Simulation summary

SnPbNa₂ [P6₃/mmc] | GGA-PBEsol | mean atomic volume 30 Å^3/atom
Sn2Ge3Si3 [P3m1], at 2 GPa | rev-vdW-DF2 | mean atomic volume 24 Å^3/atom
SrTlNiF6 [P-31c] | PBE+U | mean atomic volume 17 Å^3/atom
AlScBi₂O₆ [P4/mmm], at p = 8 GPa | GGA-PBE | mean atomic volume 12 Å^3/atom
Rb₆PAs [P-6m2] | PET-OMat-S (machine-learned potential) | mean atomic volume 44 Å^3/atom
ThIr2 [Fd-3m] | r²SCAN+rVV10 | mean atomic volume 19 Å^3/atom [observed: volume = 18.73 Å³/atom (diffraction)]
Ti2HgN2 [P4mm], at 10 GPa | GGA-PBE | mean atomic volume 15 Å^3/atom
zinc pyroarsenate [C2/m] | CHGNet 0.3.0 (machine-learned potential) | mean atomic volume 12 Å^3/atom [observed: Zn2As2O7 (C2/c): volume = 12.13 Å³/atom (240 K, diffraction)]
Ga₂SnTe₄ [I-4m2], at p = 4 GPa | LDA | mean atomic volume 26 Å^3/atom
Ni₄PdPtMn₂ [Pmmm] | MACE-MPA-0 (machine-learned potential) | mean atomic volume 13 Å^3/atom
MgCu2 [I4/mmm], -3% uniaxial strain along [100] | GGA-PBE | mean atomic volume 14 Å^3/atom [observed: unstrained MgCu2 (Fd-3m): volume = 14.42 Å³/atom (diffraction)]
LaYO3 [P3m1], +1% biaxial strain in the (0001) plane | PET-MAD-S 1.6 (machine-learned potential) | mean atomic volume 15 Å^3/atom
HgAgO [P4/mmm] | GGA-PBE | mean atomic volume 19 Å^3/atom
SnSiGe₂ [P-4m2], +3.6% [001] uniaxial strain | r²SCAN | mean atomic volume 25 Å^3/atom
LiAg3 [I4/mmm] | r²SCAN | mean atomic volume 17 Å^3/atom
hcp elemental rhodium | WC | mean atomic volume 14 Å^3/atom [observed: Rh (Fm-3m): volume = 13.75 Å³/atom (diffraction)]